First-principles data

- C$_{20}$H$_{16}$Cl$_{4}$Cu$_{4}$N$_{4}$ in P$\bar{1}$: rVV10 volume 11.3 Å³ per atom [experiment: volume = 11.92 Å³/atom (293 K, diffraction)]
- Pt$_{3}$SiGe$_{4}$ in Pm: DFT-PBEsol volume 17.6 Å³ per atom
- C$_{2}$H$_{3}$P in Cmc2$_{1}$, same cell size and shape as C$_{2}$H$_{3}$As: vdW-DF-cx hole mass (harmonic mean over directions) 2.349 m_e
- TaTi2Se6 in C2/m, -2.4% biaxial strain in the (001) plane: BEEF-vdW calculated band gap 0.00 eV
- BaSrTl$_{2}$I$_{6}$ in R3: PBEsol+D3 (remark: doubtful: it relaxed to a cell whose proportions differ from the given one's by over 8%) hole mass (harmonic mean over directions) 1.244 m_e
- BaAl$_{2}$HfO$_{6}$ in I$\bar{4}$2m: DFT-PBEsol volume 10.7 Å³ per atom
- Be$_{2}$Zn$_{3}$S$_{5}$ in R3m: PET-MAD-S 1.6+D3(BJ) (machine-learned potential) (remark: without LO-TO splitting) top optical phonon 642 cm⁻¹
- WSn$_{2}$S$_{2}$Se$_{4}$ in P3m1, at 3 GPa: mBEEF reflectance at 589 nm 24.13 %, refractive index at 589 nm 2.861, extinction coefficient at 589 nm 0.420, refractive index at 193 nm 2.290, extinction coefficient at 193 nm 2.415
- Zr$_{4}$O$_{2}$SbS in P$\bar{6}$m2, same cell size and shape as Zr$_{4}$C$_{2}$SbS: vdW-DF density of states within about 0.2 eV of the Fermi level 0.679 states/eV per atom
- Ni3Cu2 in R-3m: DFT-r2SCAN net moment 0.40 μB per atom
- Zr$_{2}$W$_{2}$N$_{3}$ in C2/m: HISS calculated band gap 0.00 eV
- CoNi$_{2}$Si$_{3}$ in P4/mmm: DFT-PBEsol volume 10.8 Å³ per atom